Simulation summary

* Ba1 Mg1 Zn1 (Pnma, orthorhombic): PBE computed band gap Eg 0.0 eV
* B1 Cs1 Ge1 Si4 (Ama2, orthorhombic): HSE06 computed band gap Eg 0.0 eV
* Al5 K4 Na1 Te10 (I-4, tetragonal): HSEsol computed band gap Eg 2.9 eV
* Ag1 B1 Se4 Tl2 (Cm, monoclinic): HSE06 computed band gap Eg 1.4 eV
* Ti3Pt4Sb4 (I-42m): HSE06 with spin-orbit coupling computed band gap Eg 1.4 eV
* Ag2 I6 Pd1 (P-31m, trigonal): HSE06 computed band gap Eg 0.6 eV
* As2 Cl3 Sb1 Se3 (P31m, trigonal): r2SCAN+rVV10 computed band gap Eg 1.9 eV
* Cl5 Re3 Te2 (I-4, tetragonal): r2SCAN+rVV10 computed band gap Eg 1.5 eV
* Bi2 Li2 Pd1 (P2_1/c, monoclinic): r2SCAN computed band gap Eg 0.0 eV
* Co1 Fe1 Si2 (P2_1, monoclinic): PBE computed band gap Eg 0.0 eV
* LuBiCl6 (P-6): HSE06 computed band gap Eg 4.4 eV
* As1 Ca1 Rb1 (Pnma, orthorhombic): r2SCAN+rVV10 computed band gap Eg 2.1 eV
* sodium ferrate(IV) (C2/c, monoclinic): r2SCANh computed band gap Eg 1.6 eV
* Ga1 La2 Sn2 (Pbam, orthorhombic): r2SCAN computed band gap Eg 0.0 eV
* Cs2 O3 Po1 (P321, trigonal): HSE06 computed band gap Eg 4.4 eV
* Ba1 Be1 Si2 Te6 (P1, triclinic): HSEsol computed band gap Eg 1.9 eV
* BaHg2F6 (P-6): HSE06 computed band gap Eg 3.9 eV
* As1 Ge1 Te1 (R-3m, rhombohedral): HSE06 computed band gap Eg 0.0 eV
* Al1 F9 H3 Lu1 (R3, rhombohedral): HSE06 computed band gap Eg 9.9 eV
* Cu2WO4 (Imm2): HSE06 computed band gap Eg 1.6 eV [experiment: Cu2WO4 (P1): band gap 1.97 eV (powder, diffuse reflectance)]
* CaUF5 (P212121): r2SCAN computed band gap Eg 1.6 eV
* F4 Na1 Ti1 (P2_1/c, monoclinic): HSE06 computed band gap Eg 3.5 eV
* Ca2 Ir1 Si2 (Immm, orthorhombic): r2SCAN computed band gap Eg 0.0 eV
* PbHgF8 (C2/m): HSE06 computed band gap Eg 3.8 eV